compound, space group, case, measured, theory, remark, result
trigonal ordered WS1.25Se0.75, "P3m1, no. 156", under biaxial strain of -1% in the (0001) plane, -, PBE+D3(BJ), -, volume 18.0 Å³/atom
monoclinic InGa2As3, "Cm, no. 8", -, -, PBE0, -, computed band gap 1.33 eV
Hg2TeO3, Pma2, -, -, r2SCAN+D3(BJ), -, mean electron mass 0.65 m_e
TiWCN, P3m1, -3% uniaxial strain along [0001], -, hybrid DFT (HSE06), -, computed band gap 0.00 eV
tetragonal gamma-LiAlO2, -, -, volume = 10.52 Å³/atom (diffraction), DFT (PBEsol), -, volume 10.5 Å³/atom
triclinic HFeO2, "P-1, no. 2", pressurized to 6 GPa, "HFeO2 (Pnma) at ambient pressure: ordered moment = 3.8 μB (powder, for Fe, quoted from Bocquet and Kennedy)", LDA (VWN), -, largest spin moment on one atom 3.427 μB
Pt2GeSi, Pmc21, -0.75% uniaxial strain along [010], -, DFT (PBEsol), -, computed band gap 0.00 eV
MoSeTe, Amm2, -, -, DFT (r2SCAN), doubtful: it includes the strain energy of another functional's geometry, energy relative to the Pm order 10.43 meV/atom
tetragonal ordered Hf0.2Ti0.8N, "I4/m, no. 87", under biaxial strain of -3% in the (100) plane, -, PET-OMat-S (machine-learned potential), -, volume 9.7 Å³/atom
hexagonal TePF, "P-6m2, no. 187", -, -, rev-vdW-DF2, -, density of states within about 0.2 eV of the Fermi level 0.417 states/eV per atom
tetragonal InBi, "P4/nmm, no. 129", uniaxial strain ε = -2.4% along [001], -, DFT (PBE), -, lowest optical phonon at the zone centre (negative if imaginary) 41.68 cm⁻¹
tetragonal Li6SnWS8, "P-42m, no. 111", -, -, DFT (r2SCAN), doubtful: the gap is so narrow that the bands may be inverted, hole mass (harmonic mean over directions) 1.930 m_e
tetragonal Mg2ScPO2, "I4/mmm, no. 139", -, -, SevenNet-l3i5 (machine-learned potential), -, energy of formation -2.12 eV/atom
rhombohedral Cd2SbCl, "R-3m, no. 166", -, -, DFT (PBE), -, volume 27.8 Å³/atom
cubic AuGa3, "Pm-3n, no. 223", pressurized to 10 GPa, -, DFT (r2SCAN), doubtful, density of states within about 0.2 eV of the Fermi level 0.353 states/eV per atom
trigonal ordered GaSb0.5As0.5, "P3m1, no. 156", -, -, DFT (PBE), -, lowest optical phonon at the zone centre (negative if imaginary) 44.79 cm⁻¹
trigonal GaAl2PAs2, "P3m1, no. 156", -, -, rSCAN, -, volume 22.1 Å³/atom
SnBiSbS4, I-4m2, -, -, DFT (PBEsol), -, density 5.512 g/cm³; mean distance to the nearest neighbour 2.752 Å; lattice constant a 5.584 Å; lattice constant c 11.16 Å; mean distance from the S site to its first shell of neighbours 2.783 Å
tetragonal ordered Zr0.5Ti0.5O2, "I-4m2, no. 119", "under biaxial strain of +4.5% in the (001) plane, other dimensions fixed", "unstrained Zr0.5Ti0.5O2 (alloy, Pbcn): band gap = 3.65 eV (diffuse reflectance at room temperature)", DFT (PBE), -, computed band gap 1.98 eV
NiAs-type VS, P63/mmc, -, volume = 14.21 Å³/atom (diffraction), DFT (PBE), -, volume 13.3 Å³/atom
hexagonal NbWSe4, "P-6m2, no. 187", -, -, PBE+D3(BJ), -, computed band gap 0.00 eV
omeiite (OsAs2), -, under biaxial strain of +1% in the (010) plane, -, DFT (PBEsol), -, "hole mass (harmonic mean over directions) 1.164 m_e; energy relative to the unstrained cell 4.155 meV/atom; mean in-plane stress, positive in tension 3.904 GPa"
tetragonal Cs2LiInI6, "P4/mmm, no. 123", -, -, MACE-MPA-0 (machine-learned potential), doubtful: it relaxed to a cell whose proportions differ from the given one's by over 8%, lowest optical phonon at the zone centre (negative if imaginary) -29.79 cm⁻¹
rock-salt InN, "Fm-3m, no. 225", under biaxial strain of +0.75% in the (001) plane, unstrained InN (P63mc): volume = 15.39 Å³/atom (diffraction), MACE-MPA-0 (machine-learned potential), -, volume 13.0 Å³/atom